crystal  symmetry  system  theory  result  measured
Cl6HfIn2  No. 14  -  r2SCAN+rVV10  magnetic moment 0.00 μB per atom  -
B2BeO4  No. 122  -  PBE  calculated least direct gap 7.72 eV  -
Cs2AgCuO2  Pnnm  -  r2SCAN  magnetic moment 0.00 μB per atom  -
rhombohedral perovskite AlBiO3  -  -  DD-r2SCANH with spin-orbit coupling  excess of the least direct gap over the band gap by DD-r2SCANH 0.02 eV  -
Ba4Bi2O  No. 139  -  derived from G0W0@HSE06  widening of HSE06's gap by G0W0 0.43 eV  -
INTi  No. 29  -  r2SCAN+rVV10  volume 25.6 Å³ per atom  INTi (Pmmn): volume 20.68 Å³/atom (diffraction)
AgI6K2Sb  No. 147  -  HSE06  calculated band gap 3.03 eV  -
Cl4ScZr3  No. 166  compare: mixture  BEEF-vdW against the same mixture  energy in BEEF-vdW above the mixture of its competing phases 64 meV per atom  -
AlCoSi  No. 139  -  r2SCAN  density 4.76 g/cm³; energy above competing phases 31 meV/atom; cohesive energy 4.73 eV/atom; states at Fermi level 0.25 per eV per atom  -
cubic perovskite CaCl3Rb  -  -  r2SCAN  magnetic moment 0.00 μB per atom  -
AgCl6MnRb2  No. 139  -  PBE  formation energy -1.35 eV per atom  -
NaRbTe  No. 194  -  r2SCAN  volume 37.6 Å³ per atom  -